When Pt (Fm-3m) is measured, the volume is 15.08 Å³/atom (diffraction).
Task: estimate the optB86b-vdW result for hcp Pt.
Answer: mean atomic volume 15.5 A^3/atom

Task: estimate the MS0 result for AuCu5 (P-62m).
Answer: density of states within about 0.2 eV of the Fermi energy 0.323 states/eV per atom

Q: What does PBEsol give for ZnN6 (C2, monoclinic)?
A: The εs is 5.1.

Task: estimate the LDA result for NbCoPb (F-43m, cubic) (remark: doubtful).
Answer: direction-averaged optical dielectric constant 25.42 and orientationally averaged refractive index in the long-wavelength limit 5.042